{"formula": "AgCu5F12", "sg": "P-1", "xc": "hybrid DFT (HSE06)", "calculated band gap [eV]": 2.74}
{"formula": "PtP2S6", "sg": "C2", "xc": "r2SCAN+rVV10", "field gradient Vzz (P) [×10²¹ V/m²]": -1.08, "field gradient's asymmetry (P)": 0.23}
{"formula": "Ca2N2Zn", "sg": "C2/m", "xc": "DFT (r2SCAN)", "r2SCAN gap without the coupling [eV]": 0.80, "experiment": "Ca2N2Zn (I4/mmm): optical gap 1.6 eV (roughly, an indirect gap, at 300 K, by diffuse reflectance, on a polycrystal)"}
{"formula": "AlCuTe4Zn2", "sg": "I-42m", "xc": "r2SCAN+rVV10", "distance to the next valence band [eV]": 0.00}
{"formula": "BaYCo4O7", "sg": "Cc", "xc": "r2SCAN+U", "volume [Å³/atom]": 13.6, "experiment": "BaYCo4O7 (P63mc): volume 13.54 Å³/atom (diffraction)"}
{"formula": "Fe2O9RuSr3", "sg": "P4/mmm", "xc": "r2SCAN+U", "energy of formation [eV/atom]": -2.23}
{"formula": "NbNiRb2S4", "sg": "Fddd", "xc": "r2SCAN+rVV10", "net moment [μB/atom]": 0.00}
{"formula": "AsBr3O4Pb3", "sg": "R3m", "xc": "r2SCAN+rVV10 shifted to the HSE06 gap", "refractive index at long wavelengths": 2.01, "electronic permittivity": 4.05, "refractive index at 589 nm": 2.08, "birefringence at long wavelengths": 0.102, "birefringence at 589 nm": 0.123, "Abbe number": 20}
{"formula": "ordered Ba0.5Ca0.5ZrO3", "sg": "P4/mmm", "xc": "r2SCAN + spin-orbit coupling", "valence spin splitting [meV]": 0.00, "valence spin splitting coefficient α [eV Å]": 0.00, "conduction split off energy [eV]": 0.076, "conduction spin splitting [meV]": 0.00, "conduction spin splitting coefficient α [eV Å]": 0.00}
{"formula": "C10H9ClO2", "sg": "P-1", "xc": "r2SCAN+rVV10", "bulk over shear modulus": 2.50, "longitudinal sound speed [km/s]": 3.82, "transverse sound speed [km/s]": 1.95, "mean sound speed [km/s]": 2.19, "Debye temperature [K]": 305, "minimum lattice thermal conductivity [W/(m K)]": 0.95}
{"formula": "Mn2S4Sn", "sg": "P2/m", "xc": "DFT (r2SCAN)", "energy of formation [eV/atom]": -0.74}
{"formula": "F6O4STe2", "sg": "P212121", "xc": "DFT (r2SCAN)", "r2SCAN gap without the coupling [eV]": 4.70}